Computed values

Within an optimally tuned hybrid with spin-orbit coupling, CsPaS3 (space group Pm-3m, #221) is found to have a theoretical band gap of 2.08 eV.
Within r2SCAN+rVV10, AcZn2Si2 (space group I4/mmm, #139) is found to have a theoretical band gap of 0.00 eV.
NaTl2LuF6 (space group Fm-3m, #225) was studied in HSE06 hybrid DFT, where its theoretical band gap equals 5.72 eV.
Sr2CrNbO6 (space group I4/m, #87) was studied in HSE06 hybrid DFT, where its theoretical band gap equals 3.31 eV. As measured, Sr2CrNbO6 (Fm-3m) has a band gap of 2.36 eV (diffuse reflectance).
KCoO2 (space group P4/nmm, #129) was studied in DFT (PBE), where its theoretical band gap equals 0.62 eV.
Within r2SCAN meta-GGA, Ca4Y3Ir3 (space group Im-3m, #229) is found to have a theoretical band gap of 0.00 eV.
Within HSEsol, BaCu2As2 (space group I4/mmm, #139) is found to have a theoretical band gap of 0.00 eV.
Mg5Ag (space group P63/mmc, #194) was studied in r2SCAN meta-GGA, where its theoretical band gap equals 0.00 eV.
full-Heusler Li2CaSn was studied in r2SCAN meta-GGA, where its theoretical band gap equals 0.00 eV.
AgAuSe (space group Fddd, #70) was studied in r2SCAN+rVV10, where its theoretical band gap equals 0.00 eV.
Within r2SCAN+U, CsMn4O8 (space group C2/m, #12) is found to have a theoretical band gap of 0.59 eV.
Within DFT (PBE), Lu3O4Br (space group Cmcm, #63) is found to have a theoretical band gap of 3.55 eV.